{"formula": "MoVP2I2", "sg": "P-6m2", "case": "at 1 GPa", "xc": "rev-vdW-DF2", "volume [Å³/atom]": 23}
{"formula": "CsCl-type TlBr", "sg": "Pm-3m", "xc": "PET-MAD-S 1.6 (machine-learned potential)", "volume [Å³/atom]": 32, "measured": "volume = 31.52 Å³/atom (diffraction)"}
{"formula": "NbW", "sg": "Cmmm", "xc": "PBE", "volume [Å³/atom]": 17}
{"formula": "Li4Cd2CS2", "sg": "No. 123", "case": "pressure: 1.5 GPa", "xc": "PBEsol", "volume [Å³/atom]": 15}
{"formula": "Ge2Sb2SeTe4", "sg": "No. 8", "xc": "PBEsol", "volume [Å³/atom]": 29}
{"formula": "ScNbO4 (scandium niobate)", "sg": "No. 115", "xc": "LAK", "volume [Å³/atom]": 11}
{"formula": "rutile germania", "sg": "No. 136", "xc": "rigid-ion Morse (force field)", "volume [Å³/atom]": 9, "measured": "volume = 9.26 Å³/atom (diffraction)"}
{"formula": "Fe3GeS4O", "sg": "No. 187", "xc": "MACE-MPA-0 (machine-learned potential)", "volume [Å³/atom]": 18}
{"formula": "HgSb3", "sg": "No. 221", "xc": "MACE-MPA-0 (machine-learned potential)", "volume [Å³/atom]": 27}
{"formula": "Y2O3 (yttria)", "sg": "No. 60", "xc": "PBEsol", "volume [Å³/atom]": 14, "measured": "Y2O3 (Ia-3): volume = 14.89 Å³/atom (diffraction)"}
{"formula": "Ba2CaTeO6", "sg": "Fm-3m", "xc": "PBEsol", "volume [Å³/atom]": 15}
{"formula": "Ga3AsSb2", "sg": "No. 119", "xc": "r²SCAN+D3(BJ)-ATM", "volume [Å³/atom]": 26}